First-principles data

Calculations on CuPt-ordered Ga$_{0.5}$Al$_{0.5}$As (-3% uniaxial strain along [0001]) with PBE yield a computed smallest direct gap of 0.488 eV.
Calculations on monoclinic Mg1 O3 Zn2 (#12) (+1.6% uniaxial strain along [100]) with PET-OMat-S (machine-learned potential) yield a volume of 10.1 Å³ per atom.
Experimentally, In0.5Ga0.5As (alloy, F-43m) has a band gap of 0.72 eV (polycrystal, 300 K, direct, n = 5e16 to 2.5e18 cm-3, photoconductivity). Calculations on CuAu-I ordered In$_{0.5}$Ga$_{0.5}$As (#115) (+1.5% biaxial strain in the (001) plane, other dimensions held) with vdW-DF-C09 yield a computed band gap of 0.00 eV.
Calculations on tetragonal C1 Ge1 Sn2 (#115) (at 2 GPa) with PBE yield a volume of 22.0 Å³ per atom.
Calculations on Ge8S2Se5Te (Pm) (+1% uniaxial strain along [100]) with rev-vdW-DF2 yield a hole mass (harmonic mean over directions) of 0.420 m_e, an energy relative to the unstrained cell of 0.070 meV/atom and a uniaxial stress, positive in tension of 0.186 GPa.
Calculations on trigonal C6 Ta5 V1 (#164) (on the lattice of ZrTa5C6) with r²SCAN yield a mean distance to the nearest neighbour of 2.242 Å and a mean distance from the V site to its 6 nearest neighbours of 2.201 Å.
With PET-OMAD-S (machine-learned potential), we obtain for orthorhombic Cd1 Pb1 Ti2 (#47) (-1.5% biaxial strain in the (001) plane) (remark: without LO-TO splitting) a top optical phonon of 224 cm⁻¹.
Calculations on cubic Co1 O4 Rh2 (#227) (at 2 GPa) with PBE yield a volume of 11.1 Å³ per atom.
Calculations on W2V2S5Te3 (Cm) (+2.4% biaxial strain in the (100) plane) with rev-vdW-DF2 yield a density of states within about 0.4 eV of the Fermi level of 0.427 states/eV per atom.
Calculations on an atomically thin sheet of In2 Sn1 Te4 (on the lattice of SnSc2Te4) with PBE yield a density of states within about 0.2 eV of the Fermi level of 0.259 states/eV per atom.
Experiment gives unstrained CuGaO2 (rhombohedral delafossite, R-3m) a highest zone-centre phonon of 729 cm⁻¹ (Raman spectroscopy). Calculations on 2H-CuGaO$_2$ (-0.8% biaxial strain in the (0001) plane) with MACE-MPA-0+D3(BJ) (machine-learned potential) (remark: without LO-TO splitting) yield a top optical phonon of 689 cm⁻¹.
Experimentally, YN (Fm-3m) has a volume of 14.65 Å³/atom (diffraction). With PBEsol, we obtain for rock-salt YN (#225) a volume of 14.3 Å³ per atom.